LiAgAl2S4 (I-4, tetragonal) by r2SCAN => lowest zone-center optical phonon frequency (negative if imaginary) 68.53 cm^-1, average electronic part of the relative permittivity 4.632, orientationally averaged refractive index in the long-wavelength limit 2.152, ne − no -0.027
ZnSnSeO6 (P312, trigonal), on the lattice of CdSnSeO6 by PBEsol (remark: without LO-TO splitting) => ω_max(Γ) 604 cm^-1
HgGa4P4Te (R3m, rhombohedral) by GAM => calculated Eg 0.00 eV
NbVW2 (Fm-3m, cubic) by PET-OMAD-S (machine-learned potential) (remark: without LO-TO splitting) => ω_max(Γ) 266 cm^-1
InAt3 (C2/m) by HSE06+D3(BJ) => cell volume per atom 39.7 Å³/atom
CuAl2-type Fe2B, at 8 GPa by PBEsol => cell volume per atom 8.3 Å³/atom [measured: Fe2B (I4/mcm) at ambient pressure: volume 9.24 Å³/atom (diffraction)]
PbP2Te4 (R-3m, rhombohedral), on the lattice of PbAs2Te4 by r2SCAN+rVV10 (remark: without LO-TO splitting) => ω_max(Γ) 257 cm^-1
wurtz-kesterite Cu2ZnSiS4, +2% uniaxial strain along [100] by PBEsol => total (electronic + ionic) dielectric constant 9.7
ordered Hf1.5Ti0.5Rh (P4mm, tetragonal), -1.5% biaxial strain in the (001) plane by r2SCAN => a 3.149 Å, unit cell dimension c 10.62 Å, ρ 12.44 g/cc, ⟨dNN⟩ 2.769 Å, shortest center-to-vertex distance in the Ti coordination polyhedron 2.697 Å, distance from titanium to the furthest atom in its first coordination sphere 3.564 Å
Ba2SrCd2 (P-3m1), on the lattice of Ba2SrIn2 by r2SCAN => ρ0λ along c 18.56 10⁻¹⁶ Ω m²
Ti2WIn (P4/mmm, tetragonal), +2% uniaxial strain along [110] by HSE06 (remark: without LO-TO splitting) => ω_max(Γ) 309 cm^-1
Ca2NiN2 (I4/mmm, tetragonal) by r2SCAN => cell volume per atom 15.3 Å³/atom [measured: volume 15.56 Å³/atom (297 K, diffraction)]
Mg2ScSn (P4/mmm), at 4 GPa by HISS => calculated Eg 0.00 eV
Ca2Au (I4/mmm) by LDA (remark: doubtful) => electronic DOS in a window of about ±0.2 eV centered on the Fermi energy 0.711 states/eV per atom, average Fermi velocity 5.121 10⁵ m/s
MnRu4Ga3 (R-3m, rhombohedral) by HSE06 (remark: not the ground state) => calculated Eg 0.00 eV
MoCuAl (Fmmm, orthorhombic) by HSE06 => electronic DOS in a window of about ±0.2 eV centered on the Fermi energy 0.326 states/eV per atom